MACE-MPA-0 (machine-learned potential) gives cubic Sr$_2$ZrSnO$_6$ (space group Fm$\bar{3}$m, cubic) a volume per atom of 14.3 Å^3/atom.

MACE-MPA-0+D3(BJ) (machine-learned potential) gives trigonal AlB$_5$N$_6$ (space group P31m, trigonal) a volume per atom of 6.4 Å^3/atom.

MACE-MPA-0 (machine-learned potential) predicts that orthorhombic TiWV$_2$Ge$_8$ (space group C222, orthorhombic) has a volume per atom of 15.2 Å^3/atom.

DFT-PBEsol gives YGaIn4N6 (space group P-3m1) a volume per atom of 12.3 Å^3/atom.

DFT-PBE predicts that orthorhombic Nb$_2$GeSe (space group Imm2, orthorhombic) has a volume per atom of 17.9 Å^3/atom.

rSCAN predicts that trigonal ordered In$_{0.5}$Al$_{0.5}$P (space group P3m1, trigonal) has a volume per atom of 22.9 Å^3/atom.

PET-MAD-S 1.6 (machine-learned potential) gives In3AlAsP2Sb (space group Ima2) a volume per atom of 27.2 Å^3/atom.

DFT (LDA) predicts that monoclinic ordered Ga$_{0.6}$Al$_{0.4}$P (space group Cm, monoclinic) has a volume per atom of 19.8 Å^3/atom.

PET-MAD-S 1.6 (machine-learned potential) predicts that antifluorite magnesium germanide has a volume per atom of 21.5 Å^3/atom.

SevenNet-l3i5 (machine-learned potential) gives orthorhombic Fe$_5$Ni (space group Cmmm, orthorhombic) a volume per atom of 11.7 Å^3/atom.

PET-MAD-S 1.6 (machine-learned potential) predicts that Ga4ScAl3P8 (space group Fmm2) has a volume per atom of 21.1 Å^3/atom.

PET-MAD-S 1.6 (machine-learned potential) gives orthorhombic Cd$_2$SnO$_4$ (cadmium stannate) (space group Pbam, orthorhombic) a volume per atom of 12.7 Å^3/atom. As measured, it has a volume of 12.51 Å³/atom (diffraction).